DFT results

Calculations on monoclinic K₂GaScO₄ (space group #10) with GGA-PBEsol (remark: doubtful) yield a hole mass (harmonic mean over directions) of 1.028 m_e.
With PET-OMat-S (machine-learned potential), we obtain for NaRhSe2 (space group P-3m1) a volume of 21.0 Å³/atom.
Calculations on cinnabar-phase CdTe (+1% uniaxial deformation along [1-100], cell otherwise fixed) with r²SCAN (remark: without LO-TO splitting) yield a highest zone-center phonon frequency of 158 cm-1. In experiments on unstrained CdTe (F-43m), the highest zone-centre phonon is 141 cm⁻¹ (Raman scattering).
With HSE, we obtain for CaOsRuO6 (space group P312) (remark: doubtful) a computed smallest direct gap of 1.604 eV and a largest spin moment on one atom of 2.032 μB.
With GW (G0W0 from HSE06), we obtain for rhombohedral Ga₂Sc₂AlN₅ (space group #160) a computed smallest direct gap of 2.772 eV.
Calculations on tetragonal CsMg₄As₃ (space group #123) with SCAN+rVV10 yield a hole mass (harmonic mean over directions) of 1.050 m_e.
Calculations on tetragonal HfPtPd₂ (space group #123) with GGA-PBEsol yield an elastic constant C13 of 165.5 GPa, an elastic constant C33 of 327.4 GPa, an elastic constant C44 of 122.2 GPa, a Poisson's ratio (Hill average) of 0.298, a longitudinal speed of sound in a polycrystal of 4.815 km/s and a transverse speed of sound in a polycrystal of 2.582 km/s.
With GGA-PBEsol, we obtain for tetragonal V₅RhSi₂ (space group #115) a density of states within about 0.2 eV of the Fermi level of 0.685 states/eV per atom, a shear modulus (Hill average) of 127.6 GPa, a Young's modulus (Hill average) of 321.7 GPa, an elastic constant C11 of 386.4 GPa, an elastic constant C12 of 149.8 GPa and an elastic constant C13 of 122.2 GPa.
With GGA-PBEsol, we obtain for tetragonal Sr₂TiSnO₆ (space group #87) (remark: doubtful: the cell and its end members may not have kept one structure) an energy of mixing from SrTiO3 and SrSnO3 in the I4/mcm structure of 4.631 meV/atom.
Calculations on orthorhombic InBPAs (space group #25) with GGA-PBEsol yield a density of states within about 0.2 eV of the Fermi level of 0.099 states/eV per atom, a shear modulus (Hill average) of 42.64 GPa, a Young's modulus (Hill average) of 110.5 GPa, a Poisson's ratio (Hill average) of 0.295, a Vickers hardness (empirical estimate) of 6.439 GPa and a longitudinal speed of sound in a polycrystal of 5.345 km/s.
With GGA-PBEsol, we obtain for tetragonal HfTaIn₄ (space group #123) ((001)-plane biaxial strain: +1%) a lowest optical phonon at the zone centre (negative if imaginary) of 61.95 cm⁻¹.
With TASK, we obtain for orthorhombic BaZrS₃ (space group #65) (remark: doubtful) a hole mass (harmonic mean over directions) of 0.719 m_e.
Calculations on orthorhombic HgSnSe (space group #67) with rVV10 (remark: without LO-TO splitting) yield a highest zone-center phonon frequency of 137 cm-1.
Calculations on orthorhombic CoMo₃ (space group #71) (uniaxial strain ∥ [001]: +1%) with EAM (force field) yield a volume of 15.0 Å³/atom.
With BLYP, we obtain for rhombohedral Mg₂Cd₃S₃Se₂ (space group #160) a formation energy of -1.12 eV/atom.
Calculations on monoclinic Ca₃IrC₄ (space group #12) with GGA-PBEsol yield a volume of 15.7 Å³/atom.
Calculations on rhombohedral Lu₂SbTe (space group #160) with GGA-PBEsol yield a phonon-limited resistivity at 300 K of 51.6 μΩ cm.
With r²SCAN, we obtain for BaPdAlIn (space group R3m) (remark: without LO-TO splitting) a highest zone-center phonon frequency of 263 cm-1.
Calculations on orthorhombic Hf₆W₃PdAu₂ (space group #65) with GGA-PBEsol yield a density of states within about 0.4 eV of the Fermi level of 0.738 states/eV per atom, a shear modulus (Hill average) of 60.73 GPa, a Young's modulus (Hill average) of 163.0 GPa, a highest zone-centre vibration of the computed cell of 168.4 cm⁻¹, an energy of mixing from Hf2WPd and Hf2WAu in the P4/mmm structure of 3.050 meV/atom and a Poisson's ratio (Hill average) of 0.342.
Calculations on Ba2CaWO6 (space group Fm-3m) with PBEsol+D3(BJ) (remark: without LO-TO splitting) yield a highest zone-center phonon frequency of 852 cm-1. In the lab, it shows a highest zone-centre phonon of 838 cm⁻¹ (powder, Raman).
Calculations on cubic Cu₃ZnO₄ (space group #215) with r²SCAN yield a density of states within about 0.4 eV of the Fermi level of 0.929 states/eV per atom, a shear modulus (Hill average) of 22.42 GPa, a Young's modulus (Hill average) of 64.15 GPa, an elastic constant C11 of 165.8 GPa, an elastic constant C12 of 148.8 GPa and an elastic constant C44 of 41.93 GPa.
Calculations on Na3In3Se2S4 (space group C2/m) with r2SCAN+rVV10 yield a volume of 21.8 Å³/atom.
With PET-OMat-S (machine-learned potential), we obtain for K3VO4 (space group I-42m) (-1% biaxial strain in the (001) plane) an energy relative to the unstrained cell of 0.474 meV/atom and a mean in-plane stress, positive in tension of -0.367 GPa.
Calculations on cubic RuPtGaAl (space group #216) with N12 yield an elastic constant C44 of 86.14 GPa, a Poisson's ratio (Hill average) of 0.364, a longitudinal speed of sound in a polycrystal of 4.959 km/s, a transverse speed of sound in a polycrystal of 2.289 km/s and an elastic Debye temperature of 320.8 K.
With r2SCAN+D3(BJ), we obtain for rhombohedral GeBiTe₃ (space group #148) (uniaxial strain ∥ [1-100]: +3%) a lattice constant a of 7.511 Å, a lattice constant c of 21.48 Å, a density of 6.440 g/cm³, a mean distance to the nearest neighbour of 2.673 Å, a shortest distance from Te to its first shell of neighbours of 2.593 Å and a longest distance from Te to its first shell of neighbours of 2.599 Å.
Calculations on tetragonal HfTa₂O₄ (space group #141) with r2SCAN+D3(BJ) yield a volume of 10.9 Å³/atom.
With HSE, we obtain for Al8AsN7 (space group F-43m) a mean electron effective mass of 0.29 m_e.
Calculations on monoclinic Cu₂Ga₂Se₃S (space group #5) (under 1 GPa pressure) with PET-OMat-S+D3(BJ) (machine-learned potential) yield a lowest optical phonon at the zone centre (negative if imaginary) of 52.51 cm⁻¹.
With GGA-PBEsol, we obtain for rhombohedral SnZrCl₆ (space group #148) (at the lattice parameters of SnZrBr₆) (remark: without LO-TO splitting) a highest zone-center phonon frequency of 317 cm-1.
Calculations on cubic TiPdAuIn (space group #216) with BEEF-vdW yield a formation energy of -0.38 eV/atom.
With DFT-LDA, we obtain for tetragonal CrFe₂Pd₂ (space group #139) (under 1.5 GPa pressure) (remark: doubtful: the result may owe much to the strain of another method's geometry) a density of states within about 0.2 eV of the Fermi level of 1.172 states/eV per atom, a spin polarisation near the Fermi level of -14.99 % and a largest spin moment on one atom of 2.335 μB.
With HSE, we obtain for orthorhombic Zn₂PN₃ (space group #36) (uniaxial strain ∥ [100]: +1%) a computed smallest direct gap of 4.978 eV.